Simulation summary

Compound, Symmetry, System, Theory, Remark, Volume per atom [Å³ per atom], observed
AlCo, P6̄m2, -, DFT (PBEsol), -, 12, -
ordered Mg₀.₅Zn₀.₅O, P3m1, -, DFT (PBEsol), -, 12, -
ordered NbW₀.₅Mo₀.₅, Pmm2, -, PET-MAD-S 1.6 (machine-learned potential), -, 17, -
AlGaO₃, R3c, (0001)-plane biaxial strain: +2.4%, DFT (PBEsol), -, 9, -
Al₃BiO₆, R3, -, MACE-MPA-0 (machine-learned potential), -, 10, -
Hf5ZrN6, P2/m, -, r2SCAN meta-GGA, -, 12, -
ordered W₀.₅Mo₀.₅S₂, P6̄m2, (0001)-plane biaxial strain: +0.75%, GFN1-xTB (tight binding), doubtful: it relaxed to a cell whose proportions differ from the given one's by over 8%, 18, -
TaNbCo4, P-6m2, -0.8% biaxial strain in the (0001) plane, DFT (PBE), -, 13, -
TiO2, P3121, -, SevenNet-l3i5 (machine-learned potential), -, 20, TiO2 (P42/mnm): volume = 10.40 Å³/atom (diffraction)
TaLi₂SbO₆, R3̄, -, CHGNet 0.3.0 (machine-learned potential), -, 11, -
Al₂Ga₃InP₂As₄, P1, -, PET-OMAD-S (machine-learned potential), -, 23, -
SiGe, R-3m, -, GFN1-xTB (tight binding), -, 23, -